Simulation summary

VSSe, ultrathin sheet; r2SCAN (remark: doubtful); electronic density of states near the Fermi level (within about 0.2 eV): 0.359 states/eV per atom; largest on-site spin moment: 1.221 μ_B
GaSe, ultrathin sheet, in-plane uniaxial ε = -3%, ⊥ shortest lattice translation; r2SCAN+D3(BJ)-ATM; conduction band minimum below the vacuum level: 3.56 eV
FeB₂ (space group Pnma, no. 62), (010)-plane biaxial strain: +1%; r2SCAN (remark: without LO-TO splitting); top zone-centre optical mode: 950 cm^-1
WMo3S3Te5 (space group Cm), +3.6% shear strain between [010] and [001]; r2SCAN+rVV10; conduction-band effective mass: 0.62 m_0
Ba4TlCdSn2 (space group R-3m), on the lattice of Ba4HgCdSn2; r2SCAN; electronic density of states near the Fermi level (within about 0.2 eV): 0.688 states/eV per atom
PbSi₅Ge₆ (space group Pmm2, no. 25); PET-OMAD-S (machine-learned potential); formation energy: 0.09 eV atom⁻¹
La₄Bi₃ (space group I-43d, no. 220); vdW-DF-C09; electronic density of states near the Fermi level (within about 0.4 eV): 0.959 states/eV per atom
cubic perovskite SrTiO₃, under uniaxial strain of -2% in the [110] direction; HSE06; calculated E_g (direct): 3.609 eV; vs experimental value: unstrained SrTiO3 (perovskite, Pm-3m): smallest direct gap = 3.75 eV (ellipsometry)
Co₂BeGa (space group Fm-3m, no. 225), cell parameters taken from Co₂MnGa; PBEsol; mean nearest-neighbor separation: 2.439 Å; average nearest-neighbor distance at the 8-coordinate Be site: 2.439 Å
MgCdGe2P4 (space group I-4), +2.4% biaxial strain in the (001) plane, other dimensions held; HSE06@PBE; calculated electronic band gap: 1.77 eV
PtCoSi (space group F-43m, no. 216); MACE-MPA-0 (machine-learned potential) (remark: without LO-TO splitting); top zone-centre optical mode: 235 cm^-1
Mo2Re2ZnAl (space group Cm); PBEsol; shortest Zn–X distance (X in the first shell): 2.689 Å; first-shell Zn bond distance (max.): 3.162 Å
pyrochlore-type La₂Zr₂O₇, under uniaxial strain of -1.6% in the [001] direction; HSE06@PBE; calculated electronic band gap: 5.61 eV
La₃AgGeS₇ (space group P6₃, no. 173), (0001)-plane biaxial strain: -1%; PBE; calculated electronic band gap: 1.95 eV; vs experimental value: unstrained La3AgGeS7 (hexagonal, P63): band gap = 2.5 eV
Ge₅Si₆C₅ (space group Cm, no. 8), at a pressure of 8 GPa; PBE; calculated electronic band gap: 0.00 eV
Sn2CSe6 (space group C222), at 4.5 GPa; PBE; first-shell C bond distance (max.): 1.968 Å; (V − V_0)/V_0: -14.11 %
LaCuZr₂O₆ (space group P4/mmm, no. 123); CHGNet 0.3.0 (machine-learned potential); elastic tensor component C11: 269.2 GPa; elastic tensor component C12: 68.25 GPa; elastic tensor component C13: 96.75 GPa; elastic tensor component C33: 288.1 GPa; elastic tensor component C44: -4.97 GPa
PtGe (space group P2₁3, no. 198); PBE (remark: without LO-TO splitting); top zone-centre optical mode: 180 cm^-1
ordered Hf₀.₅Zr₀.₅O₂ (space group P-4m2, no. 115), (001)-plane biaxial strain: +1.2%; HSE06; calculated electronic band gap: 5.67 eV
MnP-type FeP, (001)-plane biaxial strain: +2%; LDA (remark: not the ground state); electronic density of states near the Fermi level (within about 0.2 eV): 0.560 states/eV per atom; spin polarization P close to the Fermi level: -53.48 %; largest on-site spin moment: 0.461 μ_B; vs experimental value: unstrained FeP (Pnma): ordered moment = 0.46 μB (for Fe, 4.2 K, Fe I site)
ordered GaSe₀.₅S₀.₅ (space group P-6m2, no. 187), (0001)-plane biaxial strain: -1.5%; PET-OMat-S+D3(BJ) (machine-learned potential); V/N: 22.4 A^3/atom
EuAlGe (space group P-6m2, no. 187); PBEsol; V/N: 22.2 A^3/atom
CoAgNi₂Ge₄ (space group Pm, no. 6); MACE-MPA-0 (machine-learned potential); formation energy: -0.11 eV atom⁻¹
CaFeO₂ (space group P4/mmm, no. 123); PBEsol; net spin moment: 0.70 μ_B/atom
ordered Si₀.₅Ge₂.₅N₄ (space group Pm, no. 6), (001)-plane biaxial strain: +1.5%; LDA; a-axis lattice constant: 8.065 Å; unit cell dimension b: 3.089 Å; c-axis length: 7.913 Å; mass density: 4.924 g/cm3; mean nearest-neighbor separation: 1.811 Å; shortest N–X distance (X in the first shell): 1.732 Å
Ge₂Ga₂Te₅ (space group P-3m1, no. 164); rVV10 (remark: without LO-TO splitting); top zone-centre optical mode: 163 cm^-1
ordered MoS₁.₅Se₀.₅ (space group C2/m, no. 12), (100)-plane biaxial strain: -0.8%; LDA; orientationally averaged effective hole mass (harmonic average): 0.817 m_0
SrNb₃C₆ (space group R3m, no. 160); MACE-MPA-0 (machine-learned potential); elastic tensor component C44: 30.07 GPa
BaPbSn2O6 (space group Amm2), -1% biaxial strain in the (001) plane; r2SCAN (remark: without LO-TO splitting); top zone-centre optical mode: 736 cm^-1
CsTlCl₃ (space group Fm-3m, no. 225), under uniaxial strain of +2% in the [110] direction; rSCAN; conduction-band effective mass: 0.30 m_0
calcite-type TiBO3 (space group R-3c); r2SCAN; electronic density of states near the Fermi level (within about 0.2 eV): 0.614 states/eV per atom; spin polarization P close to the Fermi level: 100 %; largest on-site spin moment: 0.923 μ_B
LaSc₂Ga₃N₆ (space group P3m1, no. 156); PBE; calculated electronic band gap: 0.00 eV